Simulation summary

When YCd4PO4 [P4/mmm] (+2.4% biaxial strain in the (001) plane) is calculated with rev-vdW-DF2 (remark: doubtful: the k-mesh, or the interpolation on it, may be too coarse), the N(EF) is 0.012 states/eV per atom.

We ran r2SCAN on AlLaN4Sc2 [P2/m, No. 10] and found that its isotropic shear modulus μ (Hill approximation) is 94.54 GPa, its Young's modulus E in the Hill approximation is 239.4 GPa, its νH is 0.266, its vL (polycrystal) is 7.653 km/s and its vt (polycrystal) is 4.321 km/s.

We ran rev-vdW-DF2 on ordered W0.25Mo0.75S1.75Se0.25 [P3m1, No. 156] (remark: doubtful: it includes the strain energy of another functional's geometry) and found that its formation energy from the elements is -1.0 eV per atom.

Experimentally, MgZnO2 (alloy, P63mc) has a band gap of 4.5 eV (film). When MgZnO2 [R3m] (at 3 GPa) is calculated with HSE06@PBE, the calculated lowest direct band-gap energy E_dir is 3.424 eV.

When ordered Sn0.5Si0.5O2 [C2, No. 5] is calculated with MACE-MPA-0 (machine-learned potential) (remark: without LO-TO splitting), the highest-frequency Γ mode without LO–TO splitting is 1106 cm-1.

When SeTe2Zn3 [P3m1, No. 156] is calculated with GLLB-SC, the hole effective mass mh* harmonically averaged over directions is 0.227 m₀.

We ran HSEsol on Cl2CuFV [P2/m, No. 10] (remark: not the ground state) and found that its net magnetization is 0.6 μB/atom.

When Se6Sn5Zn [R3, No. 146] is calculated with HSE06@PBE, the calculated electronic band gap is 0.6 eV.